strontium hydroxide (Pnma, orthorhombic) by optB86b-vdW => calculated band gap 4.17 eV
gallium nitride by r2SCAN+D3 => calculated band gap 2.41 eV [expt.: band gap 3.5 eV (wurtzite, 300 K)]
rubidium metaborate (R-3c, rhombohedral) by rev-vdW-DF2 => calculated band gap 3.96 eV
neodymium ditelluride (P4/nmm, tetragonal) by RPBE (remark: 4f levels left out) => calculated band gap 0.00 eV [expt.: band gap 0.48 eV]
nickel orthotellurate (R3, rhombohedral) by HSEsol => calculated band gap 3.51 eV [expt.: optical gap 2.6 eV (roughly, the onset of strong interband transitions, at 4.2 and 300 K, from optical transmittance, on a single crystal)]
InSb2S4Cl (C2/m, monoclinic) by revPBE+D3 => calculated band gap 1.45 eV [expt.: band gap 1.8 eV (UV-vis diffuse reflectance)]
Cs2HgSn3Se8 (P212121, orthorhombic) by HSE06, corrected for spin-orbit coupling => calculated band gap 2.12 eV [expt.: band gap 1.96 eV (orthorhombic)]
LiGaO2 (Pna21), on the r2SCAN structure by G0W0 from r2SCAN, plus r2SCAN's shift by spin-orbit coupling => calculated band gap 6.20 eV [expt.: band gap 5.6 eV (powder, optical band gap)]
rock-salt SrO (Fm-3m), on the r2SCAN structure by G0W0 from r2SCAN, plus r2SCAN's shift by spin-orbit coupling => calculated band gap 5.60 eV [expt.: band gap 6.0 eV]
chalcopyrite AgAlSe2 (I-42d), on the r2SCAN structure by evGW0 => calculated band gap 2.77 eV [expt.: band gap 2.55 eV]
rutile titanium dioxide by PBE0 => calculated band gap 4.20 eV [expt.: band gap 3.0 eV (rutile, bulk)]
marcasite chromium diantimonide by B3LYP => calculated band gap 0.00 eV [expt.: band gap 0.14 eV (200 to 260 K, thermal gap, resistivity versus temperature)]
BaV2O5(SeO3) (Pnma, orthorhombic) by HSE06+D3 => calculated band gap 3.34 eV [expt.: band gap 2.13 eV (powder, UV-vis diffuse reflectance)]
calcium zinc oxysulfide (P63mc, hexagonal) by HSEsol => calculated band gap 3.99 eV [expt.: band gap 3.7 eV (hexagonal)]
alpha-MoO3 (Pnma) by vdW-DF-cx => calculated band gap 1.78 eV [expt.: band gap 3.03 eV (orthorhombic, powder, UV-vis diffuse reflectance)]
Ba6Al4(B6O13)(B6O14)(BO3)2 (P-1, triclinic), single point on the r2SCAN geometry by DD-RSH-CAM with spin-orbit coupling => calculated band gap 8.74 eV
K2Hg3Sn2S8 (Aea2), on the r2SCAN+rVV10 structure by G0W0 from r2SCAN, plus r2SCAN's shift by spin-orbit coupling => calculated band gap 2.50 eV [expt.: band gap 2.4 eV (α, orthorhombic)]
orthorhombic perovskite terbium orthoferrite by BLYP (remark: 4f levels left out) => calculated band gap 0.54 eV
Zn2MoO4(SeO3) (P21, monoclinic) by RPBE (remark: it relaxed far from the starting structure) => calculated band gap 3.81 eV
Tl3AsS4 (Pnma), on the r2SCAN+rVV10 structure by hybrid DFT (HSE06) => calculated band gap 2.21 eV [expt.: band gap 1.8 eV]
tin selenohypodiphosphate (P21/c, monoclinic), cell and ions relaxed in r2SCAN+rVV10 by G0W0 from r2SCAN => calculated band gap 1.98 eV [expt.: band gap 1.73 eV (single crystal)]
Pr3Ga3Ge2O10S3 (P-62c, hexagonal), single point on the r2SCAN geometry by HLE17 (remark: 4f levels left out) => calculated band gap 3.80 eV
RbY(TeO3)2 (Pnma, orthorhombic), single point on the r2SCAN geometry by mTASK => calculated band gap 4.57 eV
palladium iodate (Pbca, orthorhombic), cell and ions relaxed in r2SCAN+rVV10 by evGW0 => calculated band gap 3.17 eV